First-principles data

magnesium silicon nitride in R-3m, #166
functional: r2SCAN meta-GGA
K$_{0}$: 245 GPa
expt.: MgSiN2 (Pna21): bulk modulus = 184 GPa (powder)

Cs2 O2 Zn1 in I4/mmm, #139
functional: r2SCAN meta-GGA
theoretical band gap E$_{g}$: 2.55 eV

Na2 O6 Te1 Zr1 in R3, #146
functional: r2SCAN meta-GGA
theoretical band gap E$_{g}$: 3.62 eV

KF in P63/mmc
functional: r2SCAN+rVV10
K$_{0}$: 37 GPa
expt.: KF (NaCl type, Fm-3m): bulk modulus = 29.3 GPa (mean cation polyhedral modulus, equals crystal's by symmetry)

BaTi8NbGa26AlO5 in I4mm
functional: r2SCAN meta-GGA
D$_{calc}$: 6.76 g cm⁻³
signed distance to the hull of all other phases (positive above): 100 meV/atom
E$_{coh}$: 4.13 eV atom⁻¹
DOS(E$_{F}$): 0.28 per eV per atom

Ag3 F6 In1 in P4$_{2}$/mcm, #132
functional: DD-RSH-CAM with spin-orbit coupling
theoretical E$_{g}$^dir − E$_{g}$ (DD-RSH-CAM): 0.00 eV

Li2 Mg1 Ni1 in F-43m, #216, (1 1 0) face, treated as non-magnetic
functional: r2SCAN meta-GGA
surface energy per unit area: 0.88 J m-2

Ba2 Cu19 Li10 in P-6m2, #187
functional: r2SCAN meta-GGA
D$_{calc}$: 4.87 g cm⁻³
signed distance to the hull of all other phases (positive above): 28 meV/atom
E$_{coh}$: 3.04 eV atom⁻¹
DOS(E$_{F}$): 0.38 per eV per atom

Cl14 Mg9 S8 in P-1, #2
functional: derived from HSE06, and from the study of self-trapping (r2SCAN, with the carrier's self-interaction removed), with any spin-orbit correction
theoretical separation of the self-trapped hole level from the CBM (any SOC correction included in the gap): 1.36 eV

SrCa3Se4 in Pm-3m
functional: an optimally tuned hybrid (PBE-based)
tuned SR EXX fraction: 39.6 %
spread of the WF selected for tuning: 2.41 Å²

Bi1 Ga1 O7 Y2 in Imma, #74
functional: r2SCAN meta-GGA
D$_{calc}$: 6.81 g cm⁻³
signed distance to the hull of all other phases (positive above): 30 meV/atom
E$_{coh}$: 5.58 eV atom⁻¹

rutile chromium dioxide
functional: HSE06 hybrid DFT
theoretical band gap E$_{g}$: 0.00 eV